| Crystal | Space group | Case | Method | Remark | top zone-centre optical mode [1/cm] | observed |
|---|---|---|---|---|---|---|
| ordered Cd$_{0.8}$Hg$_{0.2}$Se | I$\bar{4}$m2 | - | PBEsol+D3(BJ) | without LO-TO splitting | 211 | - |
| ordered TiSi$_{0.5}$Ge$_{0.5}$ | P2/m | +1.5% equibiaxial strain in (001) | PET-OMAD-S (machine-learned potential) | without LO-TO splitting | 345 | - |
| Cs$_{2}$SiF$_{6}$ (cesium fluorosilicate) | Fm$\bar{3}$m | under 10 GPa | r²SCAN | without LO-TO splitting | 750 | Cs2SiF6 (Fm-3m) at ambient pressure: highest zone-centre phonon = 723 cm⁻¹ (powder, infrared absorption in Nujol mull) |
| Cd$_{2}$ZnSeTe$_{2}$ | P3m1 | - | r²SCAN | without LO-TO splitting | 190 | - |
| Li$_{2}$Au | I4/mcm | - | PBEsol | without LO-TO splitting | 372 | - |
| ordered GaTe$_{0.5}$Se$_{0.5}$ | R3m | -1.5% equibiaxial strain in (0001) | PBE+D3(BJ) | without LO-TO splitting | 294 | - |
| ordered PbZr$_{0.5}$Ti$_{0.5}$O$_{3}$ | P4mm | - | PBEsol | without LO-TO splitting | 783 | - |
| AlSn | P-6m2 | -1.5% uniaxial strain along [0001] | PBE | without LO-TO splitting | 225 | - |
| KLaRu2O6 | Amm2 | - | MACE-MPA-0+D3(BJ) (machine-learned potential) | without LO-TO splitting | 606 | - |
| hexagonal La2O3 | P-3m1 | - | PET-OMat-S+D3(BJ) (machine-learned potential) | without LO-TO splitting | 438 | highest zone-centre phonon = 408 cm⁻¹ (single crystal, Raman spectroscopy) |
| CaAu$_{2}$Si$_{2}$ | I4/mmm | lattice parameters set to CaNi$_{2}$Si$_{2}$ values | SevenNet-l3i5 (machine-learned potential) | without LO-TO splitting | 610 | - |
| RbLuSe$_{2}$ | R$\bar{3}$m | - | PBE | without LO-TO splitting | 168 | - |
| Fe$_{3}$CoPdNi$_{7}$ | Pmm2 | - | EAM (force field) | without LO-TO splitting | 301 | - |
| ZrSe2 | - | sheet, +2.4% uniaxial strain along a shortest lattice vector | MACE-MPA-0 (machine-learned potential) | without LO-TO splitting | 231 | - |
| MoAl2 | I4/mmm | - | PBE | without LO-TO splitting | 305 | - |
| GaBP2 | P-4m2 | - | PBEsol | without LO-TO splitting | 674 | - |
| TaPO | C2/m | - | SevenNet-l3i5 (machine-learned potential) | without LO-TO splitting | 685 | - |
| vacancy-ordered double perovskite Cs2PdBr6 | Fm-3m | - | PBEsol | without LO-TO splitting | 256 | highest zone-centre phonon = 255 cm⁻¹ (powder, far-infrared ATR peak) |
| ordered Mg$_{0.5}$Zn$_{0.5}$Sn$_{2}$O$_{5}$ | Amm2 | - | r²SCAN | without LO-TO splitting | 753 | - |
| InN (indium(III) nitride) | - | (11$\bar{2}$0)-plane biaxial strain: -2.25%, cell clamped out of plane | MACE-MPA-0 (machine-learned potential) | without LO-TO splitting | 578 | InN (F-43m): highest zone-centre phonon = 457 cm⁻¹ (film, Raman scattering) |
| RuCuAl | F$\bar{4}$3m | +1.5% equibiaxial strain in (111) | vdW-DF2 | without LO-TO splitting | 250 | - |
| hcp lithium metal | - | +3.6% equibiaxial strain in (11$\bar{2}$0) | SevenNet-l3i5 (machine-learned potential) | without LO-TO splitting | 237 | - |
| B2 TiRu | Pm$\bar{3}$m | under 3 GPa | LDA | without LO-TO splitting | 240 | - |
| Ge$_{3}$C | P2$_{1}$/m | - | PET-OMAD-S (machine-learned potential) | without LO-TO splitting | 674 | - |